First-principles data

Calculations on CaMg4GeSb2 [R-3m] with DFT-r2SCAN yield a volume of 25.8 Å3/atom.

Calculations on Zr6CI12 [R-3] with r²SCAN+rVV10 yield a density ρ of 5.60 g/cc, an E_hull (compound itself excluded from the hull) of -4 meV atom⁻¹ and a cohesive energy (E_coh) of 4.32 eV atom⁻¹.

Calculations on Tl3TaSe4 [I-43m] with r²SCAN+rVV10 yield a ΔH_f of -0.68 eV atom⁻¹.

Calculations on RaHfO3 [Pm-3m, no. 221] (start: r²SCAN) with GW (G0W0@r²SCAN) yield a computed bandgap of 5.69 eV.

Calculations on Na2In2SiS6 [I-42d, no. 122] with r²SCAN+rVV10 yield a magnetization M of 0.00 μ_B/atom.

Calculations on Cu2Fe2TeS3 [C2, no. 5] with DFT-r2SCAN yield a magnetization M of 0.00 μ_B/atom.

Calculations on Au2P3 [C2/m, no. 12] with DFT-r2SCAN yield a magnetization M of 0.00 μ_B/atom.

Calculations on K2AgVSe4 [Fddd, no. 70] with r²SCAN+rVV10 yield a volume of 28.6 Å3/atom. In the lab, it shows a volume of 28.67 Å³/atom (diffraction).

With DFT-PBE, we obtain for CeB2S [P4/mmm, no. 123] a volume of 16.5 Å3/atom.

Calculations on RbCuVS4 [I-4, no. 82] with DFT-r2SCAN yield a ΔH_f of -0.91 eV atom⁻¹.

Calculations on GeTeSe [I212121, no. 24] with DFT-r2SCAN yield a computed smallest direct band-gap energy E_g,dir of 1.12 eV.

With DFT-PBE, we obtain for GaSeCl [Pnnm, no. 58] a ΔH_f of -0.88 eV atom⁻¹.

With DFT-PBE, we obtain for LiMgNi2O4 [Imma, no. 74] a ΔH_f of -1.45 eV atom⁻¹.

Calculations on CsXeF2(BF4) [P3m1, no. 156] with r²SCANh yield a computed bandgap of 5.35 eV.

With vdW-DF3-opt2, we obtain for Bi2ScGaO6 [Cm, no. 8] a computed bandgap of 2.15 eV.

With r²SCAN+U, we obtain for chromium(III) arsenite [R-3, no. 148] a largest atom-resolved magnetic moment of 2.38 μB, a saturation magnetization of 0.00 T and an energy of the lowest non-ferromagnetic order relative to the ferromagnetic state of -105.9 meV per magnetic atom.

With DFT-HSE06, we obtain for thorium oxysulfide [P4/nmm, no. 129] a volume of 17.6 Å3/atom. In experiments on ThOS (P4/nmm), the volume is 17.66 Å³/atom (diffraction).

With r²SCAN+rVV10, we obtain for shcherbinaite (vanadium pentoxide) a density ρ of 3.50 g/cc and a cohesive energy (E_coh) of 5.94 eV atom⁻¹. Experimentally, V2O5 (Pmmn) has a density of 3.357 g/cm³ and a cohesive energy of 5.6292 eV per atom (0 K).

With DFT-PBE, we obtain for ScH2(BH4) [Pban, no. 50] a density ρ of 1.76 g/cc, an E_hull (compound itself excluded from the hull) of 5 meV atom⁻¹, a cohesive energy (E_coh) of 3.28 eV atom⁻¹ and a D(E_F) of 0.04 per eV per atom.

With r²SCAN+rVV10, we obtain for Rb2Cu4Se3 [Fmmm, no. 69] a magnetization M of 0.00 μ_B/atom.

Calculations on TiVO4 [Cmc21, no. 36] with r²SCAN+rVV10 yield a density ρ of 3.90 g/cc and a cohesive energy (E_coh) of 6.53 eV atom⁻¹.

With r²SCAN+rVV10, we obtain for CsAu2P [P4/nmm] a volume of 28.4 Å3/atom.

Calculations on Sr4CoRe2O12 [R-3m, no. 166] with r²SCAN+U yield a computed smallest direct band-gap energy E_g,dir of 1.53 eV.

Calculations on CrNbS2Cl4 [Fdd2] with DFT-PBE yield a ΔH_f of -1.02 eV atom⁻¹.